| Formula | Symmetry | Method | Remark | Incompressibility [GPa] | expt. |
|---|---|---|---|---|---|
| monoclinic ZnSbO<sub>2</sub>I | No. 11 | DFT (r2SCAN) | doubtful: it relaxed to a cell whose proportions differ from the given one's by over 8% | 25 | - |
| tetragonal InAl<sub>3</sub>P<sub>2</sub>Sb<sub>2</sub> | No. 115 | PET-OMat-S (machine-learned potential) | - | 58 | - |
| GaAl3P3Sb | Amm2 | MACE-MPA-0 (machine-learned potential) | - | 82 | - |
| hexagonal Y<sub>3</sub>NiGa<sub>3</sub>Si<sub>2</sub> | No. 189 | SevenNet-0 (machine-learned potential) | - | 81 | - |
| tetragonal Zn<sub>4</sub>SSe<sub>2</sub>Te | No. 115 | GAM | - | 46 | - |
| orthorhombic In<sub>3</sub>AlAs<sub>2</sub>P<sub>2</sub> | No. 42 | DFT (PBEsol) | - | 65 | - |
| trigonal Hf<sub>3</sub>STe<sub>5</sub> | No. 156 | rVV10 | - | 30 | - |
| tetragonal InAl<sub>2</sub>P<sub>3</sub> | No. 119 | DFT (r2SCAN) | - | 83 | - |
| tetragonal PdNi<sub>4</sub>Zn<sub>5</sub> | No. 123 | MACE-MPA-0 (machine-learned potential) | doubtful: it relaxed to a cell whose proportions differ from the given one's by over 8% | 138 | - |
| tetragonal TiTaHfAl<sub>5</sub> | No. 123 | hybrid DFT (HSE06) | - | 124 | - |
| Li2SnSe3 | Imm2 | SevenNet-0 (machine-learned potential) | - | 25 | - |
| Zr5S2Se6Te2 | P3m1 | r²SCAN+rVV10 | - | 33 | - |
| tetragonal ruthenium monoaluminide | No. 123 | DFT (r2SCAN) | - | 223 | RuAl (Pm-3m): bulk modulus 208 GPa (polycrystal, experimental column of Table 8) |
| Ba2Mg2O2SeTe | P3m1 | DFT (PBEsol) | - | 48 | - |
| cubic Ca<sub>3</sub>ZnO | No. 221 | DFT (PBEsol) | - | 51 | - |
| monoclinic Sn<sub>2</sub>Si<sub>8</sub>GeC | No. 8 | hybrid DFT (HSE06) | - | 92 | - |
| orthorhombic NbTiAl | No. 74 | DFT (PBEsol) | - | 140 | - |
| monoclinic In<sub>3</sub>GaPSb<sub>3</sub> | No. 6 | DFT (PBEsol) | - | 48 | - |
| monoclinic Al<sub>3</sub>GaP<sub>2</sub>Sb<sub>2</sub> | No. 6 | PET-MAD-S 1.6 (machine-learned potential) | - | 65 | - |
| orthorhombic Mo<sub>3</sub>WIr<sub>2</sub>Cu<sub>2</sub> | No. 21 | MACE-MPA-0 (machine-learned potential) | - | 283 | - |
| WMoRh2 | Pmm2 | MACE-MPA-0 (machine-learned potential) | - | 302 | - |
| tetragonal Mn<sub>4</sub>Al<sub>3</sub>GaGe<sub>4</sub> | No. 107 | PET-OMat-S (machine-learned potential) | - | 118 | - |
| tetragonal Ti<sub>2</sub>Ir | No. 140 | PET-MAD-S 1.6 (machine-learned potential) | doubtful: the cell is unstable against strain in DFT | 144 | - |
| TiSi5C6 | R3 | GFN1-xTB (tight binding) | - | 186 | - |
| rhombohedral Tl<sub>3</sub>SbSe<sub>3</sub> | No. 160 | PET-OMAD-S (machine-learned potential) | - | 23 | - |
| chalcopyrite copper aluminum selenide | No. 122 | DFT (PBEsol) | - | 73 | bulk modulus 84 GPa (chalcopyrite) |
| rhombohedral Cd<sub>3</sub>HgS<sub>2</sub>Se<sub>2</sub> | No. 160 | DFT (PBEsol) | - | 56 | - |
| tetragonal MgGa<sub>2</sub>SiN<sub>4</sub> | No. 121 | DFT (PBEsol) | - | 187 | - |
| orthorhombic BaAgSnSb | No. 63 | MACE-MPA-0 (machine-learned potential) | - | 39 | - |
| tetragonal LiCuC<sub>2</sub> | No. 123 | DFT (PBEsol) | - | 56 | - |
| tetragonal YScIn<sub>2</sub>N<sub>4</sub> | No. 99 | HISS | - | 200 | - |
| hexagonal LaZnGe | No. 191 | DFT (PBEsol) | - | 68 | - |